DFT results

* C6H8N8O8 (C2/m), at 4.5 GPa: PET-OMAD-S+D3(BJ) (machine-learned potential) average volume per atom 8.0 Å³ per atom [measured: C6H8N8O8 (C2/m) at ambient pressure: volume 9.69 Å³/atom (294 K, diffraction)]